Calculations on tetragonal LiMgSr2 (P4mm, No. 99) with PET-OMAD-S (machine-learned potential) yield a Hill-averaged shear modulus G_H of 10.13 GPa, an E_VRH of 24.71 GPa, a second-order elastic constant C11 of 26.76 GPa, a second-order elastic constant C12 of 7.24 GPa, a second-order elastic constant C13 of 9.79 GPa and a second-order elastic constant C33 of 25.11 GPa. With non-SCC DFTB (tight binding), we obtain for 27R-silicon carbide an average volume per atom of 11 Å^3/atom. In the lab, SiC (R3m) shows a volume of 10.34 Å³/atom (27-layer polytype, diffraction). Calculations on ZrPtPdIn (F-43m) with rSCAN yield a D(E) averaged from about 0.2 eV below to about 0.2 eV above E_F of 0.598 states/eV per atom and a mean magnitude of the group velocity on the Fermi surface of 4.728 10⁵ m/s. Calculations on cubic CaBa3 (Fm-3m, No. 225) with MS2 yield a formation energy of 0.0 eV atom⁻¹.